DFT results

PET-OMat-S+D3(BJ) (machine-learned potential) predicts that 1T-hafnium disulfide (P$\bar{3}$m1) (ε_[11$\bar{2}$0] = -1%, uniaxial) has a volume per atom of 21.4 A^3/atom.

SevenNet-l3i5 (machine-learned potential) gives MoW$_2$GeSi$_5$ (Cm) (ε_[010] = -3%, uniaxial) a volume per atom of 13.8 A^3/atom.

PET-OMat-S (machine-learned potential) gives ordered Cd$_{0.4}$Mg$_{0.6}$S$_{0.8}$Te$_{0.2}$ (R3m) a volume per atom of 26.1 A^3/atom.

MACE-MPA-0 (machine-learned potential) gives IrCo (P$\bar{3}$m1) a volume per atom of 13.0 A^3/atom.

MEAM (force field) predicts that Ni$_5$Fe$_3$Mn$_2$ (P2/m) (biaxially strained by -3% in the (001) plane) (remark: doubtful: it relaxed to a cell whose proportions differ from the given one's by over 8%) has a volume per atom of 11.2 A^3/atom.

MEAM (force field) predicts that PdCo (P$\bar{6}$m2) has a volume per atom of 13.2 A^3/atom.

LDA predicts that Al2Ga2P3As (Pm) (+0.8% uniaxial strain along [100]) has a volume per atom of 20.7 A^3/atom.

LDA predicts that ZrWSn2S8 (C2/m) has a volume per atom of 21.7 A^3/atom.

r²SCAN predicts that EuBi3 (P4/mmm) (-0.75% biaxial strain in the (001) plane) has a volume per atom of 31.1 A^3/atom.

PET-OMat-S (machine-learned potential) predicts that HfSnO$_2$S (P4/mmm) has a volume per atom of 17.4 A^3/atom.

PET-OMat-S (machine-learned potential) predicts that PbNaI$_3$ (Pm$\bar{3}$m) has a volume per atom of 50.9 A^3/atom.

GGA-PBEsol predicts that AuBiZr2O6 (P4/mmm) has a volume per atom of 13.6 A^3/atom.

bond-order (force field) gives ZnCd$_2$Te$_3$ (I$\bar{4}$m2) a volume per atom of 31.7 A^3/atom.

GGA-PBEsol predicts that WMo3N4 (C2/m) (+3% uniaxial strain along [010]) has a volume per atom of 10.0 A^3/atom.

MACE-MPA-0 (machine-learned potential) predicts that AlSb (aluminum antimonide) (F$\bar{4}$3m) (ε_[111] = +0.5%, uniaxial) has a volume per atom of 30.0 A^3/atom. Measurements on unstrained AlSb (F-43m) find a volume of 28.86 Å³/atom (diffraction).

SevenNet-0 (machine-learned potential) predicts that NbZrSi$_4$ (C2/m) has a volume per atom of 16.0 A^3/atom.

vdW-DF-cx gives In$_5$Ni$_2$ (I4/mmm) (pressure: 8 GPa) a volume per atom of 18.0 A^3/atom.

PET-OMat-S (machine-learned potential) gives Ta$_3$CN$_2$ (Amm2) (ε_[100] = +2.4%, uniaxial) a volume per atom of 11.9 A^3/atom.

PET-OMat-S (machine-learned potential) gives L11 CuNi (R$\bar{3}$m) (ε_[0001] = +1.5%, uniaxial) a volume per atom of 11.3 A^3/atom.

LDA gives SnRu$_2$PbO$_6$ (R3) a volume per atom of 11.0 A^3/atom.

PET-OMat-S (machine-learned potential) predicts that ordered PbS$_{0.25}$Se$_{0.75}$ (P4/mmm) (ε_[001] = -1.5%, uniaxial) has a volume per atom of 29.0 A^3/atom.

PBE+U predicts that CrK$_2$RbF$_7$ (P4/mbm) has a volume per atom of 17.1 A^3/atom.

r²SCAN predicts that Li$_2$Ge$_5$ (P4/mbm) has a volume per atom of 16.5 A^3/atom.

GGA-PBE predicts that NbP (niobium phosphide) (I4$_1$md) (biaxially strained by +0.75% in the (100) plane) has a volume per atom of 16.2 A^3/atom.